## strontium zirconate (Pnma, no. 62), copper in an interstitial position
the study of a defect (r2SCAN, against HSE06's band edges) results
defect's formation energy in mid-gap, under the growth that favours it: 2.69 eV
mid-gap cost of interstitial Cu from its element: 2.69 eV

## VSc$_{2}$N$_{3}$ (I4/mmm, no. 139)
r2SCAN meta-GGA results
volume: 10.6 Å³/atom

## orthorhombic tungsten monoboride
DFT (PBEsol) results
volume: 10.3 Å³/atom
experiment: WB (I41/amd): volume = 10.27 Å³/atom (diffraction)

## Bi$_{4}$Pd$_{3}$ (C2/m, no. 12), (001) facet
r2SCAN meta-GGA results
work function: 4.29 eV

## Cd$_{2}$Sr$_{2}$As$_{3}$ (C2/m, no. 12)
r2SCAN+rVV10 results
bulk modulus: 52 GPa

## Ca$_{2}$BaTe$_{3}$ (P$\bar{3}$m1, no. 164)
HSE06 hybrid DFT results
computed least direct gap: 2.77 eV
computed band gap with spin-orbit coupling: 1.74 eV

## MoTi$_{4}$Se$_{4}$ (I4/m, no. 87)
r2SCAN meta-GGA results
density: 6.20 g/cm³
energy above competing phases: 21 meV/atom
cohesive energy: 4.94 eV/atom
states at Fermi level: 0.45 per eV per atom

## Cu$_{2}$Ge$_{2}$WSe$_{4}$S$_{4}$ (P$\bar{4}$2m, no. 111), (102) facet
r2SCAN meta-GGA results
remark: may be polar
surface energy: 0.39 J/m2